DFT results

| Formula | Symmetry | Functional | V/N [Å^3/atom] | experiment |
|---|---|---|---|---|
| AuCu3-type In$_{3}$Tm | - | r²SCAN | 23.9 | volume 23.72 Å³/atom (diffraction) |
| ZnCu$_{2}$O$_{4}$ | P2/c | r²SCAN | 11.1 | - |
| RbScF4 | P4/mbm | r2SCAN+rVV10 | 16.5 | - |
| CuP2 | P21/c | HSE06 | 16.7 | volume 16.14 Å³/atom (diffraction) |